Calculated properties

crystal & space group & case & expt. & method & remark & E$_{form}$ [eV atom⁻¹] \\
\hline
copper iron tin sulphide (Cu$_2$FeSnS$_4$) & #42 & - & Cu2FeSnS4 (I-42m): formation enthalpy = -417.3 kJ/mol (298.15 K, calorimetry of reaction from binary sulfides) & PET-OMat-S (machine-learned potential) & - & -0.34 \\
GeSi3 & R3m & - & - & DFT (PBEsol) & - & 0.01 \\
WCrN (tungsten chromium nitride) & #129 & - & - & WC & doubtful: it includes the strain energy of another functional's geometry & -0.41 \\
SiZrN$_2$ & #123 & - & - & PET-OMAD-S (machine-learned potential) & - & -0.77 \\
Ga4PbSi & R3m & - & - & r2SCAN+rVV10 & doubtful: it includes the strain energy of another functional's geometry & 0.19 \\
Sr2ZrHfO6 & P4/mmm & - & - & DFT (LDA) & doubtful: it includes the strain energy of another functional's geometry & -3.79 \\
SiPb & #186 & - & - & DFT (PBE) & - & 0.47 \\
Nb2Si3C4Ge & R3m & - & - & DFT (r2SCAN) & doubtful: it includes the strain energy of another functional's geometry & 0.00 \\
Sn$_3$Si$_5$ (tin silicide) & #35 & - & - & SCAN & - & 0.18 \\
Li$_{12}$Sc$_4$SO$_{11}$ & #38 & - & - & DFT (PBEsol) & - & -2.17 \\
Ba$_2$VTaO$_6$ (barium vanadium tantalum oxide) & #123 & - & - & DFT (LDA) & doubtful: it includes the strain energy of another functional's geometry & -3.20 \\
W$_2$MoO$_9$ (tungsten molybdenum oxide) & #65 & - & - & DFT (LDA) & - & -2.48 \\
Bi$_4$O$_3$S$_3$ & #10 & - & - & SevenNet-l3i5 (machine-learned potential) & - & -0.57 \\
Eu$_2$Cu$_4$GeSi$_3$ & #99 & - & - & PBE+U & - & -0.40 \\
Hf$_3$TiS$_8$ (hafnium titanium sulfide) & #10 & - & - & PBE+D3(BJ) & - & -1.61 \\
Sn2GeSi5 & Cmm2 & - & - & MACE-MPA-0 (machine-learned potential) & - & 0.10 \\
GaAlSb$_2$ (gallium aluminum antimonide) & #8 & Cm atomic arrangement with 56% mixed pairs & - & PET-MAD-S 1.6 (machine-learned potential) & - & -0.25 \\
LuScAl$_2$O$_6$ (lutetium scandium aluminum oxide) & #44 & - & - & DFT (PBEsol) & - & -3.34 \\
FeCo$_5$Pt$_6$ intermetallic & #65 & - & - & MACE-MPA-0 (machine-learned potential) & - & -0.11 \\
CdSiBi$_2$ & #115 & - & - & DFT (LDA) & - & 0.28 \\
InGa$_2$P$_3$ (indium gallium phosphide) & #156 & - & - & PET-MAD-S 1.6+D3(BJ) (machine-learned potential) & - & -0.42 \\
NaGe$_3$P$_3$ & #26 & - & - & SevenNet-l3i5 (machine-learned potential) & - & -0.19 \\
Hf3SiSe8 & C2/m & - & - & DFT (r2SCAN) & doubtful: it includes the strain energy of another functional's geometry & -1.05 \\
KSn2 & Fd-3m & - & - & DFT (PBE) & doubtful & -0.16 \\